At the CHGNet 0.3.0 (machine-learned potential) level, MgAgAs-type LuPtSb shows an average volume per atom of 23.2 Å³ per atom.

At the TPSS level, cubic ScN (ε_biax = +3% in the (001) plane) shows an average volume per atom of 12.0 Å³ per atom. In the lab, unstrained ScN (Fm-3m) shows a volume of 10.94 Å³/atom (diffraction).

At the PET-OMat-S (machine-learned potential) level, ZrNbAg2 (Amm2) shows an average volume per atom of 18.8 Å³ per atom.

At the rigid-ion Morse (force field) level, SnSi3O8 (C2) shows an average volume per atom of 14.8 Å³ per atom.

According to LDA, Cd2Sn2Se3S (I4/mmm) (at 1 GPa) has an average volume per atom of 22.5 Å³ per atom.

At the GFN1-xTB (tight binding) level, ordered InSb0.25As0.75 (P3m1) (ε_biax = -0.8% in the (0001) plane) shows an average volume per atom of 29.4 Å³ per atom.

At the rVV10 level, Mg1 O2 Sn1 (P4mm) shows an average volume per atom of 18.1 Å³ per atom.

According to LDA, SnSiO4 (Cmmm) (-0.5% biaxial strain in the (001) plane) has an average volume per atom of 9.5 Å³ per atom.

At the PBE+U level, Ni2 O13 Rb2 V4 (C2/m) shows an average volume per atom of 12.9 Å³ per atom.

At the PBEsol level, ZnGeCSe (I212121) (+3% biaxial strain in the (100) plane) shows an average volume per atom of 17.0 Å³ per atom.

At the PBE level, cubic Laves phase NbCo2 (ε_biax = -2% in the (001) plane) shows an average volume per atom of 12.4 Å³ per atom. When unstrained NbCo2 (Fd-3m) is measured, the volume is 12.95 Å³/atom (diffraction).

According to SevenNet-0 (machine-learned potential), KInS2 (R-3m) has an average volume per atom of 24.8 Å³ per atom. When KInS2 (C2/c) is measured, the volume is 27.91 Å³/atom (diffraction).